Computed values

α-quartz SiO2 (space group P3121) (-1.5% biaxial strain in the (0001) plane, other dimensions held) was studied in non-SCC DFTB (tight binding) (remark: without LO-TO splitting), where its top zone-centre optical mode equals 1171 cm^-1. Experiment gives unstrained SiO2 (P3221) a highest zone-centre phonon of 1157 cm⁻¹ (1.5 K, infrared reflectivity fit).
sodium disulfide (space group Fm$\bar{3}$m) was studied in PET-OMat-S (machine-learned potential), where its average volume per atom equals 23.6 Å^3/atom. Experimentally, NaS (R-3m) has a volume of 26.23 Å³/atom (diffraction).
FeNiO2 (space group C2/m) (+1% biaxial strain in the (100) plane) was studied in DFT-PBE, where its a equals 5.303 Å, its b equals 2.934 Å, its lattice constant c equals 5.208 Å, its calculated density equals 6.295 g/cc, its mean nearest-neighbour distance equals 2.100 Å and its shortest O nearest-neighbour distance equals 2.094 Å.
Within rVV10, Sn2C5Si (space group R3m) is found to have a density of states within about 0.2 eV of the Fermi energy of 0.066 states/eV per atom.
Within PET-OMat-S (machine-learned potential), Fe$_{2}$Mn (space group Fmmm) is found to have an average volume per atom of 11.2 Å^3/atom.
Within DFT-PBEsol, Ga5AlP3As3 (space group Pmm2) (+1% uniaxial strain along [001]) is found to have a calculated band gap of 1.17 eV.
Ti2CNb (space group R-3m) (at 2 GPa) was studied in DFT-PBEsol, where its density of states within about 0.2 eV of the Fermi energy equals 1.033 states/eV per atom and its average Fermi velocity equals 2.746 10⁵ m/s.
AlInCdO$_{4}$ (space group R3m) (biaxial ε$_{∥}$ = -0.8%, (11$\bar{2}$0) plane) was studied in MACE-MPA-0+D3(BJ) (machine-learned potential), where its strain-induced change in total energy equals 1.174 meV atom⁻¹ and its mean in-plane stress (negative in compression) equals -1.888 GPa.
ordered Ba₀.₅Ca₀.₅TiO₃ (space group Fm-3m, cubic) (on the lattice of BaSrTi2O6) was studied in GLLB-SC, where its calculated smallest direct gap equals 3.916 eV.
Within vdW-DF-C09, ZnSiN2 (space group R3m) is found to have a m$_{e}$* of 0.22 m_0.
SrCa3Zn2P4 (space group Amm2) was studied in DFT-r2SCAN, where its direction-averaged hole mass m$_{h}$ (harmonic mean) equals 0.433 m_0.
Within DFT-r2SCAN, SnHgCO (space group R3m) (+3.6% shear deformation between [1$\bar{1}$00] and [0001]) is found to have a softest optical mode frequency at q = 0 (negative if unstable) of 29.63 cm^-1.
Pt$_{3}$LaB (space group P6/mmm) was studied in DFT-PBE, where its density of states within about 0.2 eV of the Fermi energy equals 0.421 states/eV per atom.
Within SevenNet-0 (machine-learned potential), Ga$_{2}$InScO$_{6}$ (space group R3) (remark: without LO-TO splitting) is found to have a top zone-centre optical mode of 613 cm^-1.
Co$_{3}$RuSi$_{8}$ (space group C2/m) was studied in GFN1-xTB (tight binding), where its softest optical mode frequency at q = 0 (negative if unstable) equals -42.67 cm^-1.
Ti2V2Si3Ge (space group Pm) (+1% uniaxial strain along [010]) was studied in DFT-PBE, where its average volume per atom equals 14.5 Å^3/atom.
Ru2GeSi (space group P21) (+0.5% biaxial strain in the (001) plane) was studied in DFT-PBEsol (remark: doubtful: the gap is so narrow that the bands may be crossed or inverted), where its calculated smallest direct gap equals 0.278 eV. Measurements on unstrained RuSi0.5Ge0.5 (alloy, P213) find a band gap of 0.2 eV (electrical transport).
ZnSiSb$_{2}$ (space group R3m) was studied in PBE+D3(BJ), where its calculated density equals 5.101 g/cc, its mean nearest-neighbour distance equals 2.579 Å, its a equals 4.279 Å, its lattice constant c equals 20.75 Å and its mean distance between the zinc site and the 3 closest atoms equals 2.549 Å.
Within rev-vdW-DF2, CrBr2 (space group P-3m1) is found to have an average volume per atom of 25.2 Å^3/atom.
AlCuNI (space group R3m) was studied in PET-OMat-S (machine-learned potential), where its formation energy equals 0.21 eV atom⁻¹.
HgAgAsS$_{3}$ (space group Cc) was studied in r2SCAN+D3(BJ), where its average volume per atom equals 21.9 Å^3/atom. As measured, it has a volume of 21.86 Å³/atom (diffraction).
An ultrathin sheet of tin selenide was studied in WC (remark: doubtful), where its electron affinity (EA) equals 3.46 eV.
CsNiCl3-type cesium cadmium bromide was studied in DFT-PBEsol, where its a equals 7.619 Å, its lattice constant c equals 6.705 Å, its calculated density equals 4.779 g/cc, its mean nearest-neighbour distance equals 2.977 Å, its shortest Cd nearest-neighbour distance equals 2.769 Å and its maximum first-shell Cd–neighbour separation r$_{max}$ equals 2.769 Å. When it is measured, a = 7.675, c = 6.722 Å (X-ray diffraction) and the density is 4.77 g/cm³ (hexagonal).
Within DFT-PBEsol, platinum (space group Fm$\bar{3}$m) is found to have a calculated density of 21.63 g/cc, a mean nearest-neighbour distance of 2.767 Å, an a of 3.913 Å and a mean distance between the platinum site and the 12 closest atoms of 2.767 Å. In the lab, it shows a density of 21.5 g/cm³ (cubic, 298 K) and a = 3.93 Å (fcc, 300 K).